DFT results

SnSe (P21/m) was studied in rVV10, where its lattice constant a equals 4.397 Å, its b-axis length equals 4.316 Å, its c-axis lattice parameter equals 6.259 Å, its D<sub>calc</sub> equals 5.764 g/cm3, its nearest-neighbor distance averaged over all atoms equals 2.803 Å and its β angle of the conventional unit cell equals 106.4 deg. When SnSe (orthorhombic distorted rock salt, Pnma) is measured, the density is 6.18 g/cm³ (300 K).
KGaSnS<sub>4</sub> (I-4) was studied in r2SCAN, where its lattice constant a equals 6.772 Å, its c-axis lattice parameter equals 8.667 Å, its D<sub>calc</sub> equals 2.973 g/cm3 and its nearest-neighbor distance averaged over all atoms equals 2.426 Å. In the lab, KGaSnS4 (cubic, Pa-3) shows a density of 3.19 g/cm³ (single crystal, calculated from X-ray cell).
Within r2SCAN, TiTaCo (Fmmm) (+3% (010) biaxial strain) is found to have a lattice constant a of 5.189 Å, a b-axis length of 8.106 Å, a c-axis lattice parameter of 8.726 Å, a D<sub>calc</sub> of 10.41 g/cm3, a nearest-neighbor distance averaged over all atoms of 2.556 Å and a d<sub>min</sub>(Co–first shell) of 2.522 Å.
CaCoGe (P4/nmm) (under 6 GPa) was studied in r2SCAN, where its lattice constant a equals 3.966 Å, its c-axis lattice parameter equals 6.602 Å, its D<sub>calc</sub> equals 5.491 g/cm3, its nearest-neighbor distance averaged over all atoms equals 2.543 Å and its minimum nearest-neighbour distance for Co equals 2.351 Å.
Within r2SCAN, Ba<sub>2</sub>TaO<sub>4</sub> (I4/mmm) is found to have a lattice constant a of 4.096 Å, a c-axis lattice parameter of 13.38 Å, a D<sub>calc</sub> of 7.685 g/cm3 and a nearest-neighbor distance averaged over all atoms of 2.219 Å.
Within r2SCAN, FeCo<sub>3</sub>Pt (P2<sub>1</sub>/m) (under 12 GPa) is found to have a lattice constant a of 5.647 Å, a b-axis length of 3.577 Å, a c-axis lattice parameter of 5.686 Å, a D<sub>calc</sub> of 12.37 g/cm3, a nearest-neighbor distance averaged over all atoms of 2.426 Å and a d<sub>min</sub>(Co–first shell) of 2.398 Å.
In5BAs6 (Pm) (+2% biaxial strain in the (001) plane) was studied in r2SCAN, where its lattice constant a equals 7.391 Å, its b-axis length equals 4.253 Å, its c-axis lattice parameter equals 10.12 Å, its D<sub>calc</sub> equals 5.399 g/cm3, its nearest-neighbor distance averaged over all atoms equals 2.473 Å and its d<sub>min</sub>(In–first shell) equals 2.598 Å.
Within r2SCAN, InAlTe<sub>2</sub> (I4/mcm) is found to have a lattice constant a of 8.616 Å, a c-axis lattice parameter of 6.749 Å, a D<sub>calc</sub> of 5.264 g/cm3, a nearest-neighbor distance averaged over all atoms of 2.825 Å and a minimum nearest-neighbour distance for In of 3.374 Å.
Hf3SSeTe4 (#156) (at p = 8 GPa) was studied in r²SCAN+D3(BJ), where its lattice constant a equals 3.696 Å, its c-axis lattice parameter equals 18.20 Å, its D<sub>calc</sub> equals 8.924 g/cm3, its nearest-neighbor distance averaged over all atoms equals 2.698 Å, its d<sub>min</sub>(S–first shell) equals 2.503 Å and its distance from S to its farthest first-shell neighbor equals 2.503 Å.
Within PBEsol, Fe<sub>5</sub>PtPdNi (Amm2) is found to have a lattice constant a of 3.662 Å, a b-axis length of 7.396 Å, a c-axis lattice parameter of 7.217 Å, a D<sub>calc</sub> of 10.86 g/cm3, a nearest-neighbor distance averaged over all atoms of 2.562 Å and a d<sub>min</sub>(Pt–first shell) of 2.557 Å.
Within PBE+U, DyGdNi2 (Pm) is found to have a lattice constant a of 5.462 Å, a b-axis length of 4.178 Å, a c-axis lattice parameter of 10.72 Å and a β angle of the conventional unit cell of 97.20 deg.
Co10NiPtAl4 (Imm2) (-4.5% uniaxial strain along [100]) was studied in PBEsol, where its lattice constant a equals 4.790 Å, its b-axis length equals 8.230 Å, its c-axis lattice parameter equals 9.037 Å, its D<sub>calc</sub> equals 8.866 g/cm3, its nearest-neighbor distance averaged over all atoms equals 2.374 Å and its d<sub>min</sub>(Ni–first shell) equals 2.397 Å.
Within HSE06, lanthanum tantalate (Pbca) (-1.2% (001) biaxial strain) is found to have a lattice constant a of 7.439 Å, a b-axis length of 7.803 Å, a c-axis lattice parameter of 11.30 Å, a D<sub>calc</sub> of 7.774 g/cm3, a nearest-neighbor distance averaged over all atoms of 2.034 Å and a d<sub>min</sub>(Ta–first shell) of 1.920 Å. When LaTaO4 (Pbca) is measured, a = 7.464, b = 7.829, c = 11.218 Å (diffraction, on the paper's own axes).
Within HSE06, SrCaTi<sub>4</sub>O<sub>10</sub> (P1) is found to have a lattice constant a of 5.683 Å, a b-axis length of 5.711 Å, a c-axis lattice parameter of 7.364 Å, a D<sub>calc</sub> of 3.806 g/cm3, a nearest-neighbor distance averaged over all atoms of 1.868 Å and a d<sub>min</sub>(Ti–first shell) of 1.764 Å.
Within r²SCAN+D3(BJ), Sr3Bi2Se6 (R-3m) is found to have a lattice constant a of 4.297 Å, a c-axis lattice parameter of 61.40 Å, a D<sub>calc</sub> of 5.859 g/cm3, a nearest-neighbor distance averaged over all atoms of 3.009 Å, a d<sub>min</sub>(Se–first shell) of 2.878 Å and a distance from Se to its farthest first-shell neighbor of 3.130 Å.
Within r²SCAN+D3(BJ), C<sub>4</sub>H<sub>5</sub>N<sub>3</sub>O<sub>2</sub> (P1) (under 4 GPa) is found to have a lattice constant a of 3.476 Å, a b-axis length of 5.398 Å, a D<sub>calc</sub> of 1.904 g/cm3, a nearest-neighbor distance averaged over all atoms of 1.168 Å, a distance from N to its farthest first-shell neighbor of 1.449 Å and a volume change of -14.71 %. In experiments on C4H5N3O2 (P1), a = 3.898, b = 5.723, c = 6.267 Å (single crystal, 104.8 K, single-crystal X-ray diffraction, on the paper's own axes).
Within PBEsol, U4Te3O4 (I4/mmm) is found to have a lattice constant a of 3.927 Å, a c-axis lattice parameter of 26.94 Å, a D<sub>calc</sub> of 11.18 g/cm3, a nearest-neighbor distance averaged over all atoms of 2.534 Å, a d<sub>min</sub>(U–first shell) of 2.253 Å and a distance from U to its farthest first-shell neighbor of 2.359 Å. Experimentally, it has a = 4.01, c = 27.54 Å (single crystal, single-crystal X-ray diffraction).
InAl3PAs3 (Pmm2) (-0.8% uniaxial strain along [001]) was studied in HSE06, where its lattice constant a equals 4.056 Å, its b-axis length equals 4.057 Å, its c-axis lattice parameter equals 11.38 Å, its D<sub>calc</sub> equals 4.004 g/cm3, its nearest-neighbor distance averaged over all atoms equals 2.454 Å and its d<sub>min</sub>(In–first shell) equals 2.596 Å.
Within HSE06, CuInSi<sub>2</sub>O<sub>6</sub> (R3) is found to have a lattice constant a of 4.796 Å, a c-axis lattice parameter of 14.64 Å, a D<sub>calc</sub> of 5.646 g/cm3, a nearest-neighbor distance averaged over all atoms of 1.828 Å, a d<sub>min</sub>(Si–first shell) of 1.768 Å and a distance from Si to its farthest first-shell neighbor of 1.818 Å.
Within r2SCAN, body-centered cubic aluminum (under 10 GPa) is found to have a lattice constant a of 3.082 Å, a D<sub>calc</sub> of 3.061 g/cm3, a nearest-neighbor distance averaged over all atoms of 2.669 Å, a d<sub>min</sub>(Al–first shell) of 2.669 Å, a distance from Al to its farthest first-shell neighbor of 2.669 Å and a volume change of -9.328 %. As measured, Al (fcc, Fm-3m) at ambient pressure has a density of 2.7 g/cm³.
TiMo<sub>3</sub>S<sub>6</sub>Te<sub>2</sub> (P3m1) (-1.6% (0001) biaxial strain) was studied in r²SCAN+D3(BJ), where its lattice constant a equals 3.244 Å, its c-axis lattice parameter equals 25.36 Å, its D<sub>calc</sub> equals 5.628 g/cm3, its nearest-neighbor distance averaged over all atoms equals 2.454 Å, its d<sub>min</sub>(Te–first shell) equals 2.697 Å and its distance from Te to its farthest first-shell neighbor equals 2.701 Å.
Within r2SCAN, V<sub>3</sub>Si<sub>4</sub>C<sub>7</sub> (R3m) (under 7.5 GPa) is found to have a lattice constant a of 3.066 Å, a c-axis lattice parameter of 53.96 Å, a D<sub>calc</sub> of 3.960 g/cm3, a nearest-neighbor distance averaged over all atoms of 1.880 Å and an average distance from the V site to its 4 nearest neighbors of 1.928 Å.
Within r2SCAN, SrMgPd<sub>2</sub>Zn (I-4m2) is found to have a lattice constant a of 4.238 Å, a c-axis lattice parameter of 11.55 Å, a D<sub>calc</sub> of 6.244 g/cm3 and a nearest-neighbor distance averaged over all atoms of 2.751 Å.
Within r2SCAN, Y<sub>3</sub>GaO<sub>6</sub> (Cmc2<sub>1</sub>) (under 2.5 GPa) is found to have a lattice constant a of 8.799 Å, a b-axis length of 11.03 Å, a c-axis lattice parameter of 5.385 Å, a D<sub>calc</sub> of 5.494 g/cm3, a nearest-neighbor distance averaged over all atoms of 2.026 Å and a d<sub>min</sub>(Y–first shell) of 2.185 Å. In experiments on Y3GaO6 (Cmc21), a = 8.843, b = 11.098, c = 5.398 Å (powder, 295 K, X-ray diffraction, on the paper's own axes).